Computed values

1. CuCdInS3 [Cm]: r2SCAN volume 22.6 Å³/atom
2. KAcSeTe [R3m]: BEEF-vdW volume 39.1 Å³/atom
3. Sr2Sb [I4/mmm]: MACE-MPA-0 (machine-learned potential) volume 37.8 Å³/atom; vs lab value: volume 36.29 Å³/atom (diffraction)
4. Ge4Si3C [Pm]: GFN1-xTB (tight binding) (remark: doubtful: it relaxed to a cell whose proportions differ from the given one's by over 8%) volume 20.5 Å³/atom
5. Co2Mn3O8 [P63mc]: BEEF-vdW (remark: not the ground state) volume 10.0 Å³/atom; vs lab value: Co2Mn3O8 (Pmn21): volume 10.16 Å³/atom (diffraction)
6. La2LiCuSi2 [P-6m2]: HSE06 volume 22.2 Å³/atom
7. YAuNi [Imma]: PBEsol volume 17.5 Å³/atom
8. MgYCu2 [Fm-3m]: r2SCAN volume 18.1 Å³/atom
9. CaMoO4 [I41/amd]: PBEsol volume 14.8 Å³/atom; vs lab value: CaMoO4 (I41/a): volume 12.99 Å³/atom (298 K, diffraction)
10. InGa2Al2N5 [I-4m2]: MS-B86bl volume 11.9 Å³/atom
11. LaZnPN [R3m]: SOGGA volume 18.9 Å³/atom
12. La4Pt2SiGe5 [Fmm2]: HSE06 volume 22.9 Å³/atom